{"compound": "SiGeC2", "space_group": "Ama2, No. 40", "method": "hybrid DFT (HSE06)", "remark": "doubtful: the cell and its end members may not have kept one structure", "energy of mixing from SiC and GeC in the Ama2 structure [meV/atom]": 56.72}
{"compound": "Sc2SbSe", "space_group": "R3m", "system": "on the lattice of Sc2SbTe", "method": "DFT-LDA", "density of states within about 0.2 eV of the Fermi level [states/eV per atom]": 0.707, "mean Fermi velocity [10⁵ m/s]": 2.700}
{"compound": "Ca4Cd4SiGe3", "space_group": "I4mm, No. 107", "method": "DFT (r2SCAN)", "volume [Å³/atom]": 23.6}
{"compound": "InSnSb", "space_group": "P3m1, No. 156", "system": "under uniaxial strain of +0.75% in the [0001] direction", "method": "WC", "density of states within about 0.2 eV of the Fermi level [states/eV per atom]": 0.402, "mean Fermi velocity [10⁵ m/s]": 8.573}
{"compound": "Gd3AlO", "space_group": "P-4m2", "method": "hybrid DFT (HSE06)", "volume [Å³/atom]": 22.0}
{"compound": "Lu4SnC2Sb", "space_group": "P-6m2, No. 187", "method": "r2SCAN+SOC", "formation energy [eV/atom]": -0.82}
{"compound": "In3BiTa4O16", "space_group": "P1", "method": "DFT (PBEsol)", "electron effective mass [m_e]": 1.33}
{"compound": "Pt2CuAl", "space_group": "P4/mmm, No. 123", "method": "DFT (r2SCAN)", "volume [Å³/atom]": 13.8}
{"compound": "zinc telluride", "space_group": "P6_422, No. 181", "system": "+2.25% shear deformation between [0001] and [1-100]", "measured": "unstrained ZnTe (F-43m): highest zone-centre phonon 176.8 cm⁻¹ (inelastic neutron scattering at room temperature)", "method": "bond-order (force field)", "remark": "doubtful: it relaxed to a cell whose proportions differ from the given one's by over 8%; without LO-TO splitting", "highest zone-center phonon [cm-1]": 252}
{"compound": "SrIn5", "space_group": "P6/mmm, No. 191", "method": "DFT (PBEsol)", "lattice constant a [Å]": 5.172, "lattice constant c [Å]": 6.911, "density [g/cm³]": 6.864, "mean distance to the nearest neighbour [Å]": 3.129}
{"compound": "PdSeO3", "space_group": "P21/m", "system": "-2.4% biaxial strain in the (001) plane, other dimensions held", "method": "AK13", "calculated smallest direct gap [eV]": 1.633}
{"compound": "SrAuPtSi2", "space_group": "I-4m2", "method": "DFT (PBEsol)", "volume [Å³/atom]": 18.7}